AlN [P-6m2] was studied in DFT-PBE, where its V/N equals 9.0 Å3/atom. As measured, AlN (P63mc) has a volume of 10.43 Å³/atom (diffraction).

AgAlB4C4 [P2/m] (+1% uniaxial strain parallel to [001]) was studied in PET-OMAD-S (machine-learned potential), where its V/N equals 9.5 Å3/atom.

Zr2HF [P-4m2] (at a pressure of 6 GPa) was studied in DFT-PBE, where its V/N equals 13.9 Å3/atom.

TaVC2 [P-6m2] was studied in DFT-PBE, where its V/N equals 10.1 Å3/atom.